[HSE06] wurtzite GaAs (P63mc), +4.5% shear strain between [0001] and [11-20]: softest optical mode frequency at q = 0 (negative if unstable) = 60.96 1/cm
[HSE06] La₂Sb (P4/nmm, No. 129): calculated band gap = 0.00 eV; vs measured: La2Sb (I4/mmm): band gap = 0 eV (a metal, no gap)